Computed values

When SnGeSi2O8 (space group Pm, #6) (biaxially strained by -2.25% in the (100) plane) is calculated with DFT-r2SCAN, the maximum distance from Sn to its first-shell neighbors is 2.063 Å and the lattice strain Δd/d0 of the (100) planes is 2.390 %.
When Ga2SbB3N6 (space group P3m1, #156) is calculated with WC (remark: doubtful: it includes the strain energy of another functional's geometry), the formation energy per atom is -0.17 eV atom⁻¹.
We ran MACE-MPA-0 (machine-learned potential) on GeO2 (germanium dioxide) (space group Cc, #9) and found that its atomic volume is 17.2 Å3/atom. Experimentally, GeO2 (P42/mnm) has a volume of 9.22 Å³/atom (diffraction).
We ran r²SCAN+D3(BJ)-ATM on SiSSe (space group P3m1) (+2.25% shear strain between [1-100] and [0001]) and found that its lowest optical phonon frequency at Γ (imaginary shown as negative) is 181.3 cm⁻¹, its one-third of the trace of the high-frequency dielectric tensor is 7.154 and its directionally averaged long-wavelength refractive index is 2.675.
When CdZnSe2 (space group R3m, #160) (biaxially strained by +2% in the (0001) plane) is calculated with DFT-PBEsol, the elastic strain energy is 5.628 meV per atom and the average of the two in-plane principal stresses (tension taken as positive) is 1.932 GPa.
We ran rev-vdW-DF2 on Ge2Ga2Te5 (space group P-3m1, #164) (biaxially strained by +3% in the (0001) plane) (remark: doubtful) and found that its DOS within ~0.2 eV of EF is 0.417 states/eV per atom and its elastic strain energy is 9.871 meV per atom.
When InPb3 (space group Fm-3m, #225) is calculated with PET-OMat-S (machine-learned potential), the atomic volume is 31.0 Å3/atom.
When HfTiSi2O8 (space group I-4m2, #119) is calculated with DFT-PBE (remark: doubtful: it includes the strain energy of another functional's geometry), the formation energy per atom is -2.88 eV atom⁻¹.